With DFT-PBEsol, we obtain for cubic Zn3CdO4 [Pm-3m] a density of 7.194 g/cm³, a mean distance to the nearest neighbour of 2.207 Å, a lattice constant a of 4.414 Å, a mean distance from Cd to its 6 nearest neighbours of 2.207 Å and a mean distance from Zn to its 6 nearest neighbours of 2.207 Å. Calculations on Al (+1% biaxial strain parallel to (110), zero out-of-plane strain) with MEAM (force field) yield an energy relative to the unstrained cell of 1.795 meV/atom and a mean in-plane stress, positive in tension of 1.694 GPa. With WC, we obtain for orthorhombic MoPt2 [Immm] a theoretical band gap of 0.00 eV. Calculations on A15 Mo3Al [Pm-3n] (at 3 GPa) with AM05 yield a density of states within about 0.2 eV of the Fermi level of 0.415 states/eV per atom. With DFT-PBEsol, we obtain for tetragonal NbGa3 [I4/mmm] (+1.5% biaxial strain parallel to (001), zero out-of-plane strain) a density of states within about 0.2 eV of the Fermi level of 0.164 states/eV per atom, a mean Fermi velocity of 3.348 10⁵ m/s, a Drude plasma energy (mean over directions) of 2.222 eV, a Drude plasma energy (along c) of 2.315 eV, a resistivity times mean free path, ρλ (mean over directions) of 46.39 10⁻¹⁶ Ω m² and a resistivity times mean free path, ρλ (in the basal plane) of 53.59 10⁻¹⁶ Ω m². With DFT-PBEsol, we obtain for tetragonal GaAu [P4/nmm] a density of states within about 0.2 eV of the Fermi level of 0.296 states/eV per atom, a Drude plasma energy (mean over directions) of 6.662 eV, a Drude plasma energy (in the basal plane) of 6.667 eV, a Drude plasma energy (along c) of 6.653 eV, a resistivity times mean free path, ρλ (mean over directions) of 11.78 10⁻¹⁶ Ω m² and a resistivity times mean free path, ρλ (in the basal plane) of 11.71 10⁻¹⁶ Ω m². With DFT-PBEsol, we obtain for hexagonal KZnAs [P63/mmc] (remark: doubtful) a lattice constant c of 10.16 Å. Experiment gives it a = 4.23, c = 10.234 Å (diffraction). Calculations on hexagonal SrCdGe [P-6m2] with DFT-PBEsol yield a bulk modulus of 43 GPa.